[PBE] orthorhombic TiMoN2 (Pmm2), +2% biaxial strain in the (100) plane (remark: doubtful): density of states within about 0.2 eV of the Fermi level = 0.098 states/eV per atom
[r2SCAN+D3(BJ)] trigonal Al2SeS (P3m1), +4.5% biaxial strain in the (0001) plane, other dimensions held: mean electron mass = 0.51 m_e
[PBEsol] rhombohedral Lu2Zn17 (R-3m), +2.4% biaxial strain in the (0001) plane: computed band gap = 0.00 eV
[PBEsol] orthorhombic In3N2Sb (Imm2): energy of formation = 0.14 eV/atom
[PBEsol] ZrGe3O8 (Cm): energy of formation = -2.11 eV/atom
[PBEsol] hexagonal MoN (P63/mmc): density of states within about 0.2 eV of the Fermi level = 0.375 states/eV per atom, energy relative to the WC type structure = -89.78 meV/atom
[PBEsol] GeO2 (P63/mmc) (remark: doubtful): volume = 21.5 Å³/atom; vs observed: GeO2 (P42/mnm): volume 9.23 Å³/atom (diffraction)
[r2SCAN] perovskite NaSbO3 (Pnma), started as Pnma: energy of formation = -1.81 eV/atom
[PBE] trigonal InGaP2 (P3m1), +1.6% biaxial strain in the (0001) plane: computed band gap = 0.39 eV; vs observed: unstrained Ga0.5In0.5P (alloy, F-43m): band gap 1.85 eV (direct)
[PBE] cubic InN, at 3 GPa: lattice constant a = 5.012 Å, density = 6.795 g/cm³, mean distance to the nearest neighbour = 2.170 Å, mean distance from the In site to its 4 nearest neighbours = 2.170 Å; vs observed: InN (3C, F-43m) at ambient pressure: a = 4.98 Å (298 K); InN (cubic, F-43m) at ambient pressure: density 6.97 g/cm³ (X-ray)
[PET-MAD-S 1.6 (machine-learned potential)] cubic YAl2 (Fd-3m), +0.5% biaxial strain in the (001) plane: volume = 20.4 Å³/atom
[r2SCAN] Y-123 (YBa2Cu3O7), +1% uniaxial strain along [100]: uniaxial stress, positive in tension = 1.423 GPa